## MoPt₂ (space group Immm), -3% uniaxial strain along [010], other dimensions held
HSEsol+SOC results
electronic DOS in a window of about ±0.2 eV centered on the Fermi energy: 0.448 states/eV per atom
average electron speed at the Fermi level: 6.429 10⁵ m/s
strain energy per atom: 22.09 meV per atom
σ (uniaxial, tension positive): -16.54 GPa

## Ca2TiO4 (space group I4/mmm)
HSE06 results
calculated lowest direct bandgap: 3.798 eV

## SrHgSn (space group P6₃mc), +1% uniaxial strain along [0001]
r²SCAN results
lowest optical phonon frequency at Γ (imaginary shown as negative): 44.17 cm^-1

## InAl₂P₃ (space group Cc)
SCAN+rVV10 results
ΔEf: -0.60 eV/atom

## calcium oxide (CaO) (space group P4₂/mnm)
SevenNet-0 (machine-learned potential) results
volume: 18.9 Å³/atom
experiment: CaO (Fm-3m): volume 13.92 Å³/atom (298 K, diffraction)

## chalcopyrite cadmium tin phosphide (space group I4̄2d), +3% shear strain between [110] and [001]
HSE06 results
remark: without LO-TO splitting
ω_max(Γ): 354 cm^-1

## BiTeF (space group P6₃mc), +1% biaxial strain in the (0001) plane
SOGGA results
direction-averaged optical dielectric constant: 9.396
n_avg (long-wavelength limit, mean over directions): 3.065

## Rb2KTlI4 (space group P2/m)
r²SCAN results
volume: 47.4 Å³/atom

## fcc aluminum, -1.2% uniaxial strain along [111]
PBEsol+D3 results
electronic DOS in a window of about ±0.2 eV centered on the Fermi energy: 0.376 states/eV per atom
average electron speed at the Fermi level: 14.88 10⁵ m/s
direction-averaged ωp: 12.42 eV
unscreened plasma energy in the basal plane: 12.52 eV
unscreened plasma frequency along c: 12.22 eV
orientation-averaged ρλ product: 5.014 10⁻¹⁶ Ω m²
experiment: unstrained Al (Fm-3m): plasma energy 15.1 eV (Drude plasma energy), plasma energy 14.9 eV, product of resistivity and mean free path 7.6 10⁻¹⁶ Ω m² (single crystal, by Fuchs' model, residual resistivity against thickness); unstrained Al (fcc, Fm-3m): plasma energy 14.75 eV (optical)

## AlInSe₄ (space group C2/m)
r2SCAN+rVV10 results
remark: doubtful: the cell and its end members may not have kept one structure
E_mix (ref. InSe₂ and AlSe₂, both C2/m): 20.81 meV per atom

## Ga₃AlP₂Sb₂ (space group Amm2)
PBEsol results
volume: 24.2 Å³/atom

## Mg₂Cd₂SeS₃ (space group P1)
RS-DDH results
calculated bandgap: 3.06 eV

## tetragonal barium peroxide (space group I4/mmm), -2% uniaxial strain along [100]
PET-MAD-S 1.6 (machine-learned potential) results
strain energy per atom: 2.147 meV per atom
σ (uniaxial, tension positive): -2.043 GPa

## NbMo₇ (space group Cmmm)
PBEsol results
K0: 268 GPa

## Au₂HgSiTe₄ (space group I4̄2m)
HSE06 results
ΔEf: -0.13 eV/atom

## CaNiGe (space group P4/nmm)
LDA results
calculated bandgap: 0.00 eV